First-principles data

When monoclinic CoNi3Ag2 [P2/m] (lattice parameters set to CoNi3Cu2 values) is calculated with r2SCAN, the density of states within about 0.2 eV of the Fermi level is 0.693 states/eV per atom, the spin polarisation near the Fermi level is -59.83 % and the largest spin moment on one atom is 1.973 μB. When orthorhombic FeB [Cmcm] is calculated with HSE06 (remark: doubtful), the volume is 9 Å³/atom. In the lab, FeB (Pnma) shows a volume of 8.23 Å³/atom (300 K, diffraction). When rhombohedral As2SSe2 [R-3m] is calculated with LDA, the lowest optical phonon at the zone centre (negative if imaginary) is 67.36 cm⁻¹. When tetragonal WPt2Al [P4/mmm] is calculated with PET-OMAD-S (machine-learned potential), the formation energy is -0.5 eV/atom. When rock-salt TiC (-1.5% uniaxial strain parallel to [001]) is calculated with PBEsol, the calculated band gap is 0.0 eV. We ran PBEsol on trigonal TaVN2 [P321] and found that its bulk modulus is 316 GPa. We ran PET-OMat-S (machine-learned potential) on hexagonal VNiSi [P63/mmc] and found that its formation energy is -0.5 eV/atom. We ran PET-OMat-S (machine-learned potential) on orthorhombic Ti2MoNi [Cmmm] and found that its volume is 15 Å³/atom.